Computed values

[r2SCAN+rVV10] cesium beryllium vanadium oxide CsBeVO₄ (F4̄3m): magnetic moment = 0.0 μB per atom
[PBE] thallium lead fluoride Tl₂PbF₄ (I4/mmm): magnetic moment = 0.0 μB per atom
[r2SCAN+U] Na2FeO3 (Cc): largest atomic moment = 3.10 μB, magnetisation = 0.00 T, lead of parallel spins over the best other order = -60 meV per magnetic atom
[HSEsol] lithium barium yttrium phosphide LiBaYP₂ (I4̄m2): volume = 25 Å³ per atom
[r2SCAN+rVV10] titanium tantalum telluride TiTaTe₄ (P3̄1m): magnetic moment = 0.0 μB per atom
[HSE06] Rb2NaLiTe2 (Pccm): computed least direct gap = 3.02 eV
[r2SCAN] Ag2CdO4 (P2/c): computed band gap = 0.3 eV
[PBEsol] HfIrSn (F-43m): volume = 21 Å³ per atom
[r2SCAN] silver selenide Ag₂Se (P42₁2): volume = 23 Å³ per atom; vs experiment: Ag2Se (P212121): volume 19.80 Å³/atom (diffraction)
[a test of r2SCAN+U's magnetic order (no splitting calculated)] Cu2NiO4 (C2/c): mean altermagnetic splitting in HSE06 = 0.000 eV
[PBE] neodymium hafnium nitride NdHfN₂ (Fd3̄m): shear modulus = 133.9 GPa, Young's modulus = 327 GPa
[r2SCAN] HgBF₄ (C2): density = 5.25 g/cm³